Crystal & Symmetry & Case & measured & Theory & Remark & Result \\
\hline
Pb2SSe & Pmmm & As substituting for S (site 1 of 2), 1 in 6 & undoped PbS0.5Se0.5 (alloy, Fm-3m): band gap 0.33 eV (300 K) & r2SCAN & - & calculated largest energy gap near the Fermi level 0.389 eV; calculated E_gap (HOMO-LUMO) 0.000 eV \\
Ir5PtW2 & No. 38 & point defect Rh_Ir (site 2 of 3), 1-in-20 replacement & - & HSE06 & - & substitutional energy -0.09 eV \\
Ge2Ni3Pt & No. 99 & point defect Pb_Ge (next to 5 Ni and 4 Pt), 1-in-8 replacement & - & PET-OMat-S (machine-learned potential) & - & substitutional energy 1.77 eV \\
Ba2InPt2(010) surface & No. 15 & 12.4-Å-thick slab & - & r2SCAN & - & WF 2.64 eV \\
Ag2SSe3SiSr & No. 1 & neutral point defect V_Se (site 1 of 3), simulation box of 32 atoms & - & HSE06 & - & max. displacement of host atoms 1.558 Å \\
Pb5Se2Te3 & R-3m & (11-20) surface, 8.9 Å film & - & HISS & - & ionisation energy 5.22 eV \\
In2MnS6Zr2 & No. 12 & neutral point defect V_Zr, simulation box of 33 atoms & - & PBEsol & not the ground state & total spin magnetic moment of the cell 11 μ_B; maximum atom-resolved spin moment 3.377 μ_B \\
CoTe2(110) surface & No. 12 & 10.0-Å-thick slab & - & SevenNet-0 (machine-learned potential) & - & E_surf 0.55 J/m2 \\
CaMgAuIn & Cmc21 & (010) surface, 10.4 Å film & - & r2SCAN & - & ⟨dNN⟩ 2.830 Å; slab thickness between the outermost nuclei 8.979 Å; shortest nearest-neighbor distance 2.700 Å \\
Cr2MnV(110) surface & No. 216 & 10.0-Å-thick slab & - & PBEsol & doubtful & E_surf 3.46 J/m2 \\
Ir4RuY5(110) surface & No. 123 & 9.6-Å-thick slab & - & HSE12s & - & calculated energy band gap 0.00 eV \\
BaInRh2 & No. 166 & - & - & PBEsol & - & electronic DOS in a window of about ±0.4 eV centered on the Fermi energy 0.725 states/eV per atom \\
MoSnTi(110) surface & No. 139 & 4.4-Å-thick slab & - & SCAN+rVV10 & - & electronic DOS in a window of about ±0.2 eV centered on the Fermi energy 1.033 states/eV per atom \\
Ba3Ga2In2O10Sr & No. 1 & - & - & r2SCAN & doubtful: it includes the strain energy of another functional's geometry & energy relative to the composition-weighted average of Ba2InGaO5 and Sr2InGaO5 in their Ima2 forms 4.821 meV per atom \\
Mg3Rh2Y3Zn(10-10) surface & No. 189 & 12.8-Å-thick slab & - & r2SCAN & doubtful & electronic DOS in a window of about ±0.2 eV centered on the Fermi energy 0.747 states/eV per atom \\
Fe3N2 & Pnma & (001) surface, 11.0 Å film & - & SevenNet-l3i5 (machine-learned potential) & - & E_surf 1.36 J/m2 \\
MgCdPt4Ga2 & Cmmm & - & - & HSE06 & doubtful: it includes the strain energy of another functional's geometry & E_form -0.73 eV/atom \\
Cs2NaTlF6 & Fm-3m & O substituting for F, 4.17% O & - & PBEsol+D3(BJ) & - & calculated largest energy gap near the Fermi level 2.597 eV; calculated E_gap (HOMO-LUMO) 0.000 eV \\
Au2AgIn & I-4m2 & (100) surface, 4.1 Å film & - & HSEsol+SOC & doubtful: it includes the strain energy of another functional's geometry & E_surf 0.99 J/m2 \\
GeSi3VW & No. 38 & point defect Fe_W, 1-in-6 replacement & - & HSE06 & - & electronic DOS in a window of about ±0.4 eV centered on the Fermi energy 0.245 states/eV per atom \\
GeO8SrV2(100) surface & No. 12 & 8.4-Å-thick slab & - & HSE06 & - & calculated lowest direct bandgap 2.571 eV \\
ordered Cs0.2K0.8H & No. 12 & - & - & PBEsol & - & V/N 23.8 Å³ per atom \\
Ba2Co5Ge4 & No. 12 & - & - & GAM & - & magnetic moment per atom 0.21 μB/atom \\
Hf2SiZn(110) surface & No. 11 & 8.9-Å-thick slab & - & r2SCAN & - & ⟨dNN⟩ 2.569 Å; slab thickness between the outermost nuclei 8.227 Å; shortest nearest-neighbor distance 2.369 Å \\
S2Se3TeZr3 & No. 1 & - & - & rev-vdW-DF2 & - & energy relative to the composition-weighted average of Zr3S2Se4 and Zr3S2Te4 in their R3 forms 3.415 meV per atom \\
Cs4HF3 & Pm-3m & neutral Cs vacancy (next to 6 F), 32-atom cell & - & r2SCAN & doubtful & total spin magnetic moment of the cell 1 μ_B; maximum atom-resolved spin moment 0.232 μ_B \\
blue gold (AuIn2) & - & point defect W_Au, 1-in-8 replacement & - & r2SCAN+SOC & - & substitutional energy 3.40 eV \\
Nb3Ti(110) surface & No. 225 & 9.2-Å-thick slab & - & r2SCAN & - & electronic DOS in a window of about ±0.2 eV centered on the Fermi energy 1.514 states/eV per atom \\
Cu2O & Cmcm & - & Cu2O (Pn-3m): band gap 2.0 eV (0 K) & HSE12s & - & calculated lowest direct bandgap 2.608 eV \\
MnSbTe & No. 156 & - & - & LDA & - & electronic DOS in a window of about ±0.2 eV centered on the Fermi energy 0.557 states/eV per atom; ⟨vF⟩ 5.522 10⁵ m/s; degree of spin polarisation around EF -7.12 %; maximum atom-resolved spin moment 2.855 μ_B \\
S3SeSnZr & No. 156 & point defect La_Zr (site 2 of 2), 1-in-6 replacement & - & mBEEF & doubtful: it includes the strain energy of another functional's geometry & substitutional energy 0.53 eV \\
CoNiSi4(100) surface & No. 59 & 3.8-Å-thick slab & - & r2SCAN & - & electronic DOS in a window of about ±0.2 eV centered on the Fermi energy 0.385 states/eV per atom \\